DFT results

Calculations on beta-MgPd3 (Pm-3m) with GGA-PBE yield a mean atomic volume of 16 Å³ per atom. Calculations on AgIn$_3$Sb$_2$Te$_2$ (Cm, #8) with r2SCAN+rVV10 yield a mean atomic volume of 34 Å³ per atom. In experiments on Sn2OF5 (C2/m), the volume is 14.19 Å³/atom (293 K, diffraction). Calculations on Sn$_2$OF$_5$ (C2/m, #12) with r²SCAN yield a mean atomic volume of 14 Å³ per atom. Calculations on Mn$_2$ScO$_5$ (Cmcm, #63) with r²SCAN yield a mean atomic volume of 11 Å³ per atom. Experimentally, UMoC2 (Pnma) has a volume of 12.54 Å³/atom (diffraction). Calculations on UMoC2 (Pnma) with r²SCAN yield a mean atomic volume of 13 Å³ per atom. Calculations on La$_3$YMg$_2$Hf$_2$O$_{12}$ (P1, #1) with r²SCAN yield a mean atomic volume of 13 Å³ per atom. In the lab, LaPd2Ga3 (P6/mmm) shows a volume of 18.29 Å³/atom (diffraction). With r²SCAN, we obtain for LaPd$_2$Ga$_3$ (P6/mmm, #191) a mean atomic volume of 18 Å³ per atom. Calculations on mercury(I) oxide (P3$_1$21, #152) with r2SCAN+rVV10 yield a mean atomic volume of 19 Å³ per atom. With HSEsol, we obtain for CsBa$_3$GeCl$_3$ (Pm$\bar{3}$m, #221) a mean atomic volume of 35 Å³ per atom. Calculations on Na$_2$FeP (P4/nmm, #129) with r²SCAN yield a mean atomic volume of 22 Å³ per atom. With PBE0, we obtain for tetragonal strontium hafnate (I4/mcm, #140) a mean atomic volume of 14 Å³ per atom. Calculations on CoVO$_4$ (I4$_1$md, #109) with r2SCAN+U yield a mean atomic volume of 9 Å³ per atom. With PBE0, we obtain for Cs$_2$TlAlH$_6$ (Fm$\bar{3}$m, #225) a mean atomic volume of 17 Å³ per atom. In experiments on SrH2 (Pnma), the volume is 14.93 Å³/atom (293 K, diffraction). Calculations on strontium hydride (R$\bar{3}$m, #166) with HSEsol yield a mean atomic volume of 16 Å³ per atom. Calculations on Tl$_2$HgF$_8$ (Cm, #8) with GGA-PBEsol yield a mean atomic volume of 13 Å³ per atom. Calculations on LiYSn (Pnma, #62) with GGA-PBE yield a mean atomic volume of 23 Å³ per atom.